## InAl4P3Sb2 in R3m
PET-OMAD-S (machine-learned potential) results
ΔH_f: -0.27 eV atom⁻¹

## Mg8LaZn4 in I4/mmm, Al substituting for Zn (site 1 of 2), 1 in 16
HSE results
substitution energy: 0.00 eV

## Ta3Cr in P4/mmm
HSE results
calculated band-gap energy: 0.00 eV

## TiTa2Ru4Al(1 1 0) slab in P4/mmm, No. 123, t_film = 8.7 Å
GGA-PBEsol results
work function φ: 4.65 eV

## Ge5Si7 in P2, No. 3, bismuth substitutional on germanium (site 1 of 3), 1/10 substitution
HSE results
substitution energy: 1.65 eV

## BiInTe3 in P-1, No. 2
r2SCAN+D3(BJ) results
calculated largest spacing between adjacent energy levels near the Fermi level: 0.496 eV
calculated E_LUMO − E_HOMO: 0.496 eV

## Nb3S in C2, No. 5, selenium substitutional on sulfur, 1/8 substitution
PET-OMat-S (machine-learned potential) results
substitution energy: 0.78 eV

## BaIn2O4 in P21/m, No. 11
SevenNet-0 (machine-learned potential) results
ΔH_f: -1.94 eV atom⁻¹

## ordered In0.375Ga0.625Se0.75S0.25 in Pm, No. 6, silicon substitutional on gallium (site 4 of 5), 1/10 substitution
r2SCAN+D3(BJ) results
calculated largest spacing between adjacent energy levels near the Fermi level: 0.717 eV
calculated E_LUMO − E_HOMO: 0.000 eV

## SnPtO4 in I41md, No. 109
HISS+SOC results
calculated band-gap energy: 3.76 eV

## La3Ga3Al in P-1, neutral La vacancy (next to 7 Ga and 4 La), 28-atom cell, from the pure elements
DFT-LDA results
remark: doubtful: it includes the strain energy of another functional's geometry
E_form: 2.95 eV

## Ag3Cu in P-6m2, (11-20) surface, 8.4 Å film
r2SCAN+D4 results
work function φ: 4.13 eV

## Ti3Ir in Immm, No. 71
PET-OMat-S (machine-learned potential) results
remark: without LO-TO splitting
highest-frequency Γ mode without LO–TO splitting: 291 cm^-1

## LaZn2GaGe in P4/nmm, neutral Ga vacancy, 40-atom cell, from the pure elements
BLYP results
remark: doubtful: it includes the strain energy of another functional's geometry
E_form: 0.54 eV

## SrCoN2 in Cmce, No. 64
PET-OMat-S (machine-learned potential) results
ΔH_f: -0.35 eV atom⁻¹

## LaGaAl2O6 in P-1
GGA-PBEsol results
remark: doubtful: the cell and its end members may not have kept one structure
enthalpy of mixing ΔH_mix from the P21/m end members LaAlO3 and GaAlO3: 13.95 meV/atom

## Pt8Ni in I4/mmm, (001) surface, 7.7 Å film
GGA-PBEsol results
density of states within about 0.2 eV of the Fermi energy: 1.553 states/eV per atom
spin polarization P close to the Fermi level: -14.73 %
largest on-site spin moment: 0.904 μB

## alpha-tantalum hemicarbide in P-3m1, No. 164
HSE results
average volume per atom: 13.7 A^3/atom
measured: volume 13.77 Å³/atom (293 K, diffraction)

## magnesium metavanadate in C2/m, No. 12
r²SCAN results
remark: doubtful: this method may have relaxed the cell to another structure than the given one
calculated largest spacing between adjacent energy levels near the Fermi level: 2.950 eV
calculated E_LUMO − E_HOMO: 2.950 eV

## Fe4Co(0 1 0) slab in Fmmm, No. 69, t_film = 7.9 Å
GGA-PBEsol results
surface energy: 2.81 J/m^2

## Ir4NiPd4 in Imm2, No. 44
r²SCAN results
calculated band-gap energy: 0.00 eV

## AgAuGa2Se4 in I-4, No. 82, sodium substitutional on silver, 1/5 substitution
PET-OMat-S (machine-learned potential) results
substitution energy: -1.48 eV

## CoCu4, (0001) film, about 10 Å thick ({111} on the underlying cubic axes), with Ru for the outermost Cu
HSE03 results
density of states within about 0.2 eV of the Fermi energy: 0.585 states/eV per atom
spin polarization P close to the Fermi level: -23.09 %
largest on-site spin moment: 2.018 μB

## Rb2NaIrCl6 in P-3m1, No. 164
BLYP results
electron effective mass m*: 1.40 mₑ

## GaAlSe3, neutral aluminum-site vacancy in a sheet, calculated in a cell of 60 atoms
HSE results
calculated largest spacing between adjacent energy levels near the Fermi level: 2.106 eV
total spin moment m_s of the cell: 3 μB
largest on-site spin moment: 0.489 μB

## CoC4N6 in P42/mnm
rev-vdW-DF2 results
total magnetic moment per atom: 0.09 μ_B/atom

## Pd3Ag13 in Amm2, No. 38, gold substitutional on silver (site 4 of 7), 1/26 substitution
r²SCAN results
density of states within about 0.4 eV of the Fermi energy: 0.247 states/eV per atom

## SrMg2As2(10-11) slab in P-3m1, No. 164, t_film = 10.1 Å
GGA-PBEsol results
IP: 3.88 eV

## Mo3RuCo2Si3 in P3m1
r²SCAN results
a: 3.944 angstrom
c-axis length: 9.900 angstrom
theoretical density: 7.359 g/cm3
average nearest-neighbor distance: 2.398 angstrom
separation of the closest pair of atoms: 2.356 angstrom

## Ag6InSn in P-6m2, No. 187, antimony substitutional on tin, 1/6 substitution
optPBE-vdW results
substitution energy: 0.20 eV

## antiperovskite Sc3InN in Pm-3m, No. 221
r²SCAN results
a: 4.464 angstrom
measured: a = 4.448 Å (diffraction)

## ZnSnWO6 in P-31c, No. 163
mTASK results
calculated band-gap energy: 3.22 eV